C5H6O3 (P21/c): theory against experiment

Volume
- expt.: 9.47 Å³/atom (100 K, diffraction)
- calculated, r2SCAN+rVV10: 8.95 Å³/atom